DFT results

Crystal	Symmetry	Functional	Result	experiment
BeZnSe2	Pmn2_1	r2SCAN shifted to the HSE06 gap	refractive index na at 589 nm 2.51; n (E ∥ b, λ = 589 nm) 2.55; refractive index nc at 589 nm 2.52	-
C16H12F2N2O	P-1	r2SCAN+rVV10 shifted to the HSE06 gap	refractive index n at 24° from [100] (λ = 589 nm) 1.72; n(589 nm) at 62° from c 1.91; 589 nm refractive index along an indicatrix axis inclined at 44° to b 2.07	-
TiI2Cl	Amm2	r2SCAN+U+rVV10 shifted to the HSE06 gap	refractive index na at 589 nm 2.53; n (E ∥ b, λ = 589 nm) 2.26; refractive index nc at 589 nm 2.38	-
InNiLa3S7	P6_3	r2SCAN shifted to the HSE06 gap	n⊥c (λ = 589 nm) 2.56; refractive index nc at 589 nm 2.61	-
InOF	Fddd	r2SCAN shifted to the HSE06 gap	refractive index na at 589 nm 1.82; n (E ∥ b, λ = 589 nm) 1.85; refractive index nc at 589 nm 1.84	-
AuGa5Te8	P-42m	r2SCAN+rVV10 shifted to the HSE06 gap	n⊥c (λ = 589 nm) 3.43; refractive index nc at 589 nm 3.96	-
ScRbGeBr6	P312	r2SCAN+rVV10 shifted to the HSE06 gap	n⊥c (λ = 589 nm) 2.07; refractive index nc at 589 nm 1.95	-
Rb3ErAc2Se6	C2/m	r2SCAN+rVV10 shifted to the HSE06 gap	index of refraction at 589 nm for light polarized perpendicular to the ab-plane 2.22; n (E ∥ b, λ = 589 nm) 2.35; refractive index na at 589 nm 2.35	-
Co6OF11	P1	r2SCAN+U shifted to the HSE06 gap	refractive index n at 44° from [100] (λ = 589 nm) 1.59; n(589 nm) at 37° from c 1.66; refractive index n at 46° from [100] (λ = 589 nm) 1.94	-
C18H14O2S2	P-1	r2SCAN+rVV10 shifted to the HSE06 gap	principal refractive index at 589 nm approximately along b* 0.64; refractive index n at 26° from [100] (λ = 589 nm) 1.50; n(589 nm) at 27° from c 2.10	-
Mo2Gd2O7	I4_1/a	r2SCAN+U shifted to the HSE06 gap	n⊥c (λ = 589 nm) 2.34; refractive index nc at 589 nm 2.31	-
BiAgSCl2	Cmcm	r2SCAN shifted to the HSE06 gap	refractive index na at 589 nm 2.76; n (E ∥ b, λ = 589 nm) 2.63; refractive index nc at 589 nm 2.62	-
BiYO2Se	P2_1/m	r2SCAN shifted to the HSE06 gap + SOC	n (E ∥ b, λ = 589 nm) 2.76; RI at 589 nm (almost normal to the bc plane) 2.79; n(589 nm) at 3° from c 2.97	-
K3Rb3Te2S4	P-62m	r2SCAN+rVV10 shifted to the HSE06 gap	n⊥c (λ = 589 nm) 1.83; refractive index nc at 589 nm 2.63	-
KFeC2O6	R-3	r2SCAN+U shifted to the HSE06 gap	n⊥c (λ = 589 nm) 1.87; refractive index nc at 589 nm 1.61	-
C2HN3PbS	Pbca	r2SCAN shifted to the HSE06 gap + SOC	refractive index na at 589 nm 2.28; n (E ∥ b, λ = 589 nm) 2.29; refractive index nc at 589 nm 2.45	-
Li2CN2	I4/mmm	r2SCAN shifted to the HSE06 gap	n⊥c (λ = 589 nm) 1.50; refractive index nc at 589 nm 2.07	-
PaMnRa2O6	I4/mmm	r2SCAN+U shifted to the HSE06 gap	n⊥c (λ = 589 nm) 2.18; refractive index nc at 589 nm 2.06	-
szomolnokite (FeSO4·H2O)	C2/c	r2SCAN+U shifted to the HSE06 gap	n(589 nm) at 53° from c 1.63; n (E ∥ b, λ = 589 nm) 1.66; refractive index n at 26° from [100] (λ = 589 nm) 1.70	refractive index 1.623 (szomolnokite, at 589 nm)
PbSr2BaBr8	Pmmm	r2SCAN+rVV10 shifted to the HSE06 gap	refractive index na at 589 nm 1.98; n (E ∥ b, λ = 589 nm) 1.99; refractive index nc at 589 nm 1.98	-
Ba3Pb2B3O9Br	C222_1	r2SCAN shifted to the HSE06 gap	refractive index na at 589 nm 1.97; n (E ∥ b, λ = 589 nm) 1.97; refractive index nc at 589 nm 1.98	-
NaAmP2S6	P-1	r2SCAN shifted to the HSE06 gap	refractive index n at 41° from [100] (λ = 589 nm) 2.16; refractive index n at 49° from [100] (λ = 589 nm) 2.34; n(589 nm) at 37° from c 2.52	-
CaBiO(PO4)	P-1	r2SCAN shifted to the HSE06 gap + SOC	n(589 nm) at 31° from c 1.91; refractive index n at 46° from [100] (λ = 589 nm) 1.93; 589 nm refractive index along an indicatrix axis inclined at 46° to b 1.96	-
GeO2	Pbcn	r2SCAN shifted to the HSE06 gap	refractive index na at 589 nm 1.93; n (E ∥ b, λ = 589 nm) 1.95; refractive index nc at 589 nm 1.97	GeO2 (P3221): refractive index 1.695 (single crystal, at 589 nm, in the basal plane, polarizing microscope); GeO2 (α-quartz type, P3121): refractive index 1.735 (along c)